Simulation summary

1. Br6Na2Pd (I4/m, tetragonal): r2SCAN+rVV10 calculated band gap 0.41 eV
2. Co2FeZn (Fm-3m, cubic): DFT (r2SCAN) formation energy -0.05 eV/atom
3. (NO2)BiF6 (Cmmm): r2SCAN+rVV10 density 4.51 g/cm³, energy above competing phases -85 meV/atom, cohesive energy 3.29 eV/atom
4. MoSnTi2 (Fm-3m, cubic): DFT (r2SCAN) formation energy -0.28 eV/atom
5. LaMn6O12Si (R-3, rhombohedral): DFT (r2SCAN) density 5.63 g/cm³, energy above competing phases 62 meV/atom, cohesive energy 5.51 eV/atom, states at Fermi level 0.03 per eV per atom
6. Li4Mn2AgAs3 (Imm2), transition: Curie: PBE force theorem, mean field mean-field Curie temperature by the force theorem 1024 K
7. stannite-type Cu2GeSe4Zn: hybrid DFT (HSE06) calculated band gap 0.88 eV; vs observed: Cu2GeSe4Zn (I-4): band gap 1.38 eV (powder, diffuse reflectance)
8. B2C2Mg (Pmma, orthorhombic): DFT (r2SCAN) formation energy -0.18 eV/atom
9. GeI2Sb (P-3m1, trigonal): HSE06 with spin-orbit coupling excess of the least direct gap over the band gap by HSE06 with spin-orbit coupling 0.15 eV, narrowing of HSE06's band gap by spin-orbit coupling 0.06 eV
10. F8FeTi (Cmmm, orthorhombic): r2SCAN+U+rVV10 formation energy -2.80 eV/atom
11. CLi2N2 (I4/mmm, tetragonal): DFT (r2SCAN) volume 11.6 Å³/atom; vs observed: volume 11.78 Å³/atom (diffraction)
12. RbNaTl2Te4 (I422): hybrid DFT (HSE06) calculated band gap 0.52 eV
13. TiZn3Ga2 (P4/nmm): DFT (r2SCAN) formation energy -0.24 eV/atom
14. BaMg5Sb4 (R3m, rhombohedral): HSEsol volume 30.4 Å³/atom
15. FeLi3O5Si (C2, monoclinic): r2SCAN+U volume 8.1 Å³/atom
16. MgVF4 (I41md): r2SCAN+U calculated least direct gap 2.97 eV